How well do first-principles methods describe Na3SnSi3O9F (C2/m)?

### Volume
| source | value | notes |
|---|---|---|
| r²SCAN | 13.16 Å³/atom | calculated |
| measured | 13.11 Å³/atom | 273 K, diffraction |